DFT results

crystal & space group & case & functional & remark & atomic volume [Å³/atom] & experimental value \\
\hline
SnSiGe2 & I-42d & -1% biaxial strain in the (001) plane & DFT (PBEsol) & - & 24.3 & - \\
Li2PdIn & F-43m & -1% uniaxial strain along [111] & DFT (PBE) & - & 16.4 & - \\
BaSrHf2O6 & P4/mmm & +0.75% biaxial strain in the (001) plane & PET-OMAD-S (machine-learned potential) & - & 14.2 & - \\
artroeite (H₂PbAlO₂F₃) & - & biaxial ε∥ = -2.4%, (001) plane & DFT (PBE) & - & 11.2 & unstrained H2PbAlO2F3 (P-1): volume 11.03 Å³/atom (diffraction) \\
InSbSe₃ & R3m & under 8 GPa & DFT (PBEsol) & - & 21.9 & - \\
LiC & F4̄3m & - & DFT (PBEsol) & - & 12.8 & LiC (Immm): volume 11.99 Å³/atom (diffraction) \\
tetragonal BaTiO₃ & - & - & PBE+U & doubtful & 13.4 & volume 12.81 Å³/atom (298 K, diffraction) \\
YTaCu₂Si₄ & P4mm & biaxial ε∥ = +0.8%, (110) plane & MACE-MPA-0 (machine-learned potential) & - & 16.0 & - \\
Mo2N & I41/amd & - & DFT (PBE) & - & 12.1 & volume 11.76 Å³/atom (diffraction) \\
HfGeO4 & Cmmm & - & SCAN & - & 10.9 & HfGeO4 (I41/a): volume 10.34 Å³/atom (diffraction) \\
Ti₂SiO₆ & C222 & - & DFT (PBEsol) & - & 17.7 & - \\
Cu & - & - & PET-OMat-S (machine-learned potential) & - & 11.8 & volume 11.58 Å³/atom (diffraction) \\
Al₂TaNbO₈ & Cm & uniaxially strained by +1% along [100] & DFT (PBEsol) & - & 11.9 & - \\
orthorhombic ZnGeN₂ & Pna2₁ & - & DFT-LDA & - & 11.1 & volume 11.40 Å³/atom (diffraction) \\
wurtzite LiF & P63mc & at 6 GPa & LAK & - & 8.6 & LiF (Fm-3m) at ambient pressure: volume 8.17 Å³/atom (diffraction) \\
SnGeSi₂O₈ & R3m & - & DFT (PBE) & - & 20.9 & - \\
CoGeSb & Pbca & - & DFT (PBE) & - & 17.9 & - \\
In₄GaNAs₄ & I4mm & - & DFT-LDA & - & 19.8 & - \\
ZrSi₃O₈ & P3m1 & - & MACE-MPA-0+D3(BJ) (machine-learned potential) & - & 20.1 & - \\
LiFeAs & P4/nmm & - & PET-OMat-S (machine-learned potential) & - & 14.5 & volume 14.94 Å³/atom (100 K, diffraction) \\
Ca2FeMoBi4 & P-4m2 & at 6 GPa & DFT (PBE) & - & 24.0 & - \\
TaMo & Pm-3m & +1.5% biaxial strain in the (111) plane & revPBE & - & 17.3 & - \\
HgPSe₂ & R3̄m & - & DFT (PBE) & - & 22.4 & - \\
ordered W₀.₇₅Mo₀.₂₅O₃ & I4mm & under 12 GPa & DFT (PBEsol) & - & 13.1 & - \\
In₄Ga₂P₃As₃ & Cm & biaxial ε∥ = +1.5%, (001) plane & DFT-LDA & - & 24.8 & - \\
LiAgTe & P4/nmm & - & DFT (PBEsol) & - & 20.1 & - \\
ordered Cd₀.₈Hg₀.₂Te & Imm2 & uniaxially strained by +1% along [100] & Stillinger-Weber (force field) & - & 34.1 & - \\
InGaSb2 & P3m1 & -1% biaxial strain in the (0001) plane & DFT-LDA & - & 30.3 & - \\
Sr₂TiRuO₆ & P4/mbm & - & DFT (PBE) & - & 12.3 & - \\
BaMoS₄ & I4₁/a & - & DFT (PBEsol) & - & 27.3 & - \\
Pb₃ZrTi₂O₉ & P4mm & uniaxially strained by +2.4% along [001] & MACE-MPA-0 (machine-learned potential) & - & 14.9 & - \\
AlBN2 & P3m1 & +1% biaxial strain in the (0001) plane & DFT (PBEsol) & - & 8.3 & - \\